First-principles data

- Hf2Nb3Te4 in Cm, +3.6% shear strain between [001] and [010]: r²SCAN average DOS within approximately ±0.2 eV of the Fermi level 0.393 states/eV per atom, ΔE vs. the undeformed cell 5.035 meV per atom, shearing stress (τ) 1.931 GPa
- CoMoTaTi in F-43m, No. 216: r²SCAN bulk modulus B0 212 GPa
- HgPdS4V2 in P312, No. 149: PET-MAD-S 1.6 (machine-learned potential) atomic volume 17.0 Å^3/atom
- GeSiTaV2W in Pm, No. 6: r²SCAN ρ_calc 10.89 g/cm³, average nearest-neighbor distance ⟨dNN⟩ 2.510 angstrom, lattice parameter along the a axis 6.355 angstrom, b 3.990 angstrom, lattice parameter c 6.827 angstrom, ∠(a, c) of the conventional cell 90.03 °
- GeMgO6Sc2 in P-6m2, No. 187: LDA (VWN) calculated energy band gap 1.73 eV
- Fe2MnPd2Pt in P2/m, No. 10: PBEsol (remark: not the ground state) atomic volume 13.5 Å^3/atom
- CrHfN3Nb in C2/c, No. 15: r²SCAN ρ_calc 9.560 g/cm³, average nearest-neighbor distance ⟨dNN⟩ 2.138 angstrom, lattice parameter along the a axis 5.428 angstrom, b 9.316 angstrom, lattice parameter c 5.330 angstrom, ∠(a, c) of the conventional cell 109.6 °
- Ge3V5 in P6_3/mcm, No. 193, -3% (0001) biaxial strain: r²SCAN atomic volume 13.4 Å^3/atom [experiment: unstrained Ge3V5 (P63/mcm): volume 14.23 Å³/atom (diffraction)]
- Ir3CuAl4 in I4/mmm, I4/mmm order with 50% unlike pairs: SevenNet-0 (machine-learned potential) atomic volume 13.7 Å^3/atom
- Mo2PtS6 in C2/m, at 6 GPa: rVV10 atomic volume 17.8 Å^3/atom
- C4H8Cl2N8Zn in P2_1/c, No. 14: PBEsol+D3 direction-averaged hole mass mh (harmonic mean) 6.599 mₑ
- Mg2AgGaTe3Se in Cm, Cm order with 50% unlike pairs: r²SCAN calculated energy band gap 1.03 eV
- C17Fe5O16Pt in P-1, No. 2: PET-OMat-S+D3(BJ) (machine-learned potential) atomic volume 15.0 Å^3/atom
- Au4CaPt2 in I4/mmm, No. 139: LDA calculated energy band gap 0.00 eV
- hexagonal FeGe in P6/mmm, +1.6% uniaxial strain along [11-20]: rMS-RPBEl average DOS within approximately ±0.2 eV of the Fermi level 0.655 states/eV per atom, spin polarisation of the electronic states near the Fermi level -40.03 %, maximum atom-resolved spin moment 1.588 Bohr magnetons [experiment: unstrained FeGe (hexagonal, P6/mmm): ordered moment 1.67 μB (for Fe, 4.2 K)]
- C10H10Cl4N2Pt in C2/m, No. 12: HSE06+D3(BJ) calculated direct gap Eg,dir 2.001 eV
- C11H12FIN4O3 in P1, No. 1, under an applied pressure of 1 GPa: r2SCAN+D3(BJ) (remark: without LO-TO splitting) top zone-centre optical mode 3714 cm-1
- Cu3K2P2Rb in R-3m, No. 166, uniaxial [11-20] strain of +2.25%: PET-OMat-S+D3(BJ) (machine-learned potential) atomic volume 22.8 Å^3/atom
- AsGeSe2Y4 in P2/m, No. 10: PET-OMat-S (machine-learned potential) minimum optical phonon frequency ω_min at the Γ point (imaginary modes negative) 84.79 cm-1
- Ag3AuHg2O8 in P-1, No. 2, under uniaxial strain of +2% in the [100] direction, other dimensions fixed: PBEsol (remark: doubtful) me* 1.30 mₑ
- LaIrPdSb2 in P4/nmm: SCAN average DOS within approximately ±0.2 eV of the Fermi level 0.398 states/eV per atom
- Al4Ca2Ga3Pd in P-4m2, No. 115: vdW-DF3-opt1 average DOS within approximately ±0.2 eV of the Fermi level 0.326 states/eV per atom
- Cr2S4Zr in C2/m, No. 12, FM ordering: r²SCAN average DOS within approximately ±0.4 eV of the Fermi level 0.418 states/eV per atom, spin polarisation of the electronic states near the Fermi level 53.64 %, maximum atom-resolved spin moment 3.382 Bohr magnetons
- AlIrMoRh in Pmmm, No. 47: PBEsol ΔHf -0.27 eV per atom
- HgMnF6 in C2/m: SCAN+rVV10 maximum atom-resolved spin moment 2.709 Bohr magnetons
- CH7P7O4 in Pc, No. 7: rVV10 atomic volume 14.7 Å^3/atom
- CaPd4O8 in R-3m, -1.5% biaxial strain in the (0001) plane: r²SCAN lattice parameter along the a axis 6.096 angstrom, lattice parameter c 16.91 angstrom, ρ_calc 5.436 g/cm³, average nearest-neighbor distance ⟨dNN⟩ 2.058 angstrom, minimum distance from O to its nearest neighbors 2.014 angstrom, longest O bond length in the first coordination shell 2.158 angstrom
- Ru8W in I4/mmm, No. 139: r²SCAN bulk modulus B0 331 GPa
- C8H6F3NO in P-1, No. 2, under an applied pressure of 1.5 GPa: PET-OMat-S+D3(BJ) (machine-learned potential) (remark: without LO-TO splitting) top zone-centre optical mode 3339 cm-1
- Ir2Co2RhAl5 in C2/m: PBEsol+DMFT maximum dynamically screened moment of a d shell in the paramagnetic state 0.258 Bohr magnetons, largest instantaneous d-shell moment m_inst 1.359 Bohr magnetons, quasiparticle mass renormalization 1.371
- CoLi3Ni12 in P4/mmm, No. 123: HSE06 atomic volume 10.9 Å^3/atom
- Ca3NaO9Ta2 in P-3m1, No. 164: MACE-MPA-0 (machine-learned potential) ΔHf -2.75 eV per atom